Calculated properties

Formula  Symmetry  Case  lab value  Theory  Remark  Result
MoReTe4  No. 187  -  -  rev-vdW-DF2  -  a 3.588 Å; cell length c 13.72 Å; density 8.602 g cm⁻³; mean nearest-neighbor separation 2.719 Å
potassium chromium trifluoride (KCrF3)  No. 140  -  KCrF3 (monoclinic perovskite (I112/m), C2/m): ordered moment 3.34 μB (for Cr, 10 K, neutron powder diffraction)  r²SCAN  -  maximum local spin moment 3.245 μ_B
ordered In0.5Ga0.5Sb  No. 156  -  -  PBEsol  -  a 4.472 Å; cell length c 21.90 Å; density 5.620 g cm⁻³; mean nearest-neighbor separation 2.703 Å; minimum Ga–neighbor distance d_min 2.649 Å
alpha-Si3N4  P31c  -1% biaxial strain in the (10-10) plane  unstrained Si3N4 (P31c): optical gap 5.6 eV (powder, diffuse reflectance edge)  PBEsol  -  calculated minimum direct energy gap 4.500 eV
CO2  P63/mmc  -  -  PBEsol  doubtful  harmonic average of the effective mass of holes over crystal directions 1.117 m₀
TaNb2MoCo8  No. 156  -  -  PBE  -  a 4.762 Å; cell length c 7.712 Å; density 10.24 g cm⁻³; mean nearest-neighbor separation 2.480 Å
Ta2AuCu  Pmmm  -  -  MACE-MPA-0 (machine-learned potential)  -  softest optical mode frequency at q = 0 (negative if unstable) 78.09 1/cm
wurtzite boron phosphide  -  -  BP (F-43m): smallest direct gap 4.25 eV (film, photo- and electroreflectance)  PBEsol  -  calculated minimum direct energy gap 2.690 eV
mawbyite (H2PbFe2As2O10)  -  (100) biaxial strain, ε = -3%  -  WC  -  magnetization M 0.5 μ_B/atom
Ti5Nb  No. 25  (001) biaxial strain, ε = -2%  -  PET-OMAD-S (machine-learned potential)  -  volume 16 Å3/atom
AlNbRu6  No. 123  -  -  PET-OMat-S (machine-learned potential)  -  volume 14 Å3/atom
cesium chloride (CsCl)  No. 221  under biaxial strain of -4.5% in the (110) plane, other dimensions fixed  unstrained CsCl (CsCl type, Pm-3m): electronic permittivity 2.6 (infrared reflectivity oscillator fit)  LDA  -  softest optical mode frequency at q = 0 (negative if unstable) 124.0 1/cm; average electronic part of the relative permittivity 3.371
strontium titanate (SrTiO3)  No. 127  -  SrTiO3 (Pm-3m): volume 11.91 Å³/atom (diffraction)  MACE-MPA-0 (machine-learned potential)  -  volume 12 Å3/atom
PbTiO2Te  I4mm  at 10 GPa  -  r²SCAN  -  electronic density of states near the Fermi level (within about 0.2 eV) 0.245 states/eV per atom
PbCuPF  No. 123  -  -  PBE  -  softest optical mode frequency at q = 0 (negative if unstable) -98.08 1/cm
antifluorite magnesium plumbide  -  (001) biaxial strain, ε = -1.5%  unstrained Mg2Pb (Fm-3m): volume 26.38 Å³/atom (293 K, diffraction)  PET-OMat-S (machine-learned potential)  -  volume 27 Å3/atom